Computed values

Ba2SrCl6 in P-62m by r2SCAN meta-GGA => volume 27.9 Å³ per atom
Ni2CuGa3 in P-3m1 by DFT-LDA => volume 11.8 Å³ per atom
Sr2Mg2Ag4Al3In in Cm by DFT (PBEsol) => volume 22.4 Å³ per atom
In3AlNSb3 in Amm2 by HSE12s => volume 27.8 Å³ per atom
InGaB2N4 in I-42m, -0.8% biaxial strain in the (110) plane by PET-OMat-S (machine-learned potential) => volume 9.3 Å³ per atom
L12 Pt3Ag by LAK => volume 16.6 Å³ per atom [measured: volume = 14.83 Å³/atom (diffraction)]
Ba2SrAl2As4 in C2/m by DFT-LDA => volume 26.5 Å³ per atom
Rb2LiBi in Cmcm by SevenNet-0+D3(BJ) (machine-learned potential) => volume 40.2 Å³ per atom